DFT results

formula; space group; method; result; observed
Sm2Ti2O5S2; I4/mmm; DFT-PBEsol; "lattice constant a 3.801 Å; lattice constant c 22.840 Å"; a = 3.819, c = 22.964 Å (diffraction)
β-digallium triselenide; Cc; DFT (r2SCAN); "lattice constant a 6.722 Å; lattice constant b 11.812 Å; lattice constant c 6.687 Å; cell angle β 108.59 degrees"; a = 6.661, b = 11.652, c = 6.649 Å (X-ray powder diffraction, on the paper's own axes)